Simulation summary

We ran DFT (PBEsol) on ZnTe [F-43m] and found that its crystallographic density D_x is 5.741 g/cm3, its average nearest-neighbor distance is 2.627 Å, its a-axis length is 6.067 Å and its shortest Zn–X distance (X any atom) is 2.627 Å. Measurements on it find a density of 5.636 g/cm³ (cubic, single crystal, 298 K) and a = 6.09 Å (zincblende, 300 K).
We ran DFT (PBEsol) on TaWCo6 [P-6m2] and found that its resistivity ρ at 300 K is 15 uOhm cm.
We ran DFT (PBEsol) on ZrGeSb [P4/nmm] (keeping the TiGeSb lattice) and found that its ρ_ph(300 K) in the ab plane is 9.710 uOhm cm, its phonon contribution to the c-axis resistivity at 300 K is 41.96 uOhm cm, its λ_ep is 0.243 and its electron mean free path λ (300 K) is 14.06 nm.
We ran WC on titanium molybdenum carbide (TiMoC) [R3m] (keeping the WMoC lattice) and found that its D(E) averaged from about 0.2 eV below to about 0.2 eV above E_F is 0.720 states/eV per atom and its average v_F is 2.605 10⁵ m/s.
When WCu2Pt intermetallic [P4/mmm] is calculated with PET-OMat-S (machine-learned potential), the ΔE_f is 0.3 eV per atom.
We ran DFT (PBE) on bismuth-I (at 4 GPa) (remark: doubtful) and found that its D(E) averaged from about 0.2 eV below to about 0.2 eV above E_F is 0.062 states/eV per atom.
When MgZn2O3 [I4/mmm] (-2.25% uniaxial strain along [001]) is calculated with HSE06 hybrid DFT, the calculated direct gap E_g,dir is 4.518 eV. Measurements on MgZn2O3 (alloy, P63mc) find a band gap of 3.99 eV (film, optical transmission).
We ran DFT (PBEsol) on AlAg [R-3m] (on the lattice of AlCu) and found that its ρ_ph(300 K) in the ab plane is 4.897 uOhm cm, its phonon contribution to the c-axis resistivity at 300 K is 5.041 uOhm cm, its λ_ep is 0.254 and its electron mean free path λ (300 K) is 19.97 nm.
When sphalerite (zinc sulphide) (under uniaxial strain of -2.4% in the [111] direction) is calculated with PET-OMAD-S (machine-learned potential), the directionally averaged lattice thermal conductivity κ_L at 300 K is 44.12 W/(m K), the κ_lat ⊥ c at 300 K is 45.36 W/(m K), the phonon thermal conductivity along the c-axis at 300 K is 41.62 W/(m K) and the κ_l,avg (300 K, no isotope scattering) is 51.64 W/(m K). In the lab, unstrained ZnS (F-43m) shows a thermal conductivity of 27 W/(m K) (300 K). In the lab, unstrained ZnS (cubic, F-43m) shows a thermal conductivity of 0.27 W/(cm K) (300 K). In the lab, unstrained ZnS (zincblende, F-43m) shows a thermal conductivity of 0.264 W/(cm K) (273 K).
When PbF2 [Fm-3m] is calculated with DFT (PBEsol), the cell volume per atom is 17 Å3/atom. Measurements on PbF2 (Fm-3m) find a volume of 17.46 Å³/atom (diffraction).
We ran PET-OMAD-S (machine-learned potential) on GaBAs2 [P-4m2] and found that its Hill shear modulus is 57.24 GPa, its aggregate Young's modulus Y (VRH) is 142.3 GPa, its elastic constant C11 is 178.8 GPa, its elastic constant C12 is 34.09 GPa, its elastic constant C13 is 61.25 GPa and its elastic constant C33 is 161.8 GPa.
We ran DFT (PBEsol) on scandium tantalate [I-4m2] and found that its cell volume per atom is 13 Å3/atom.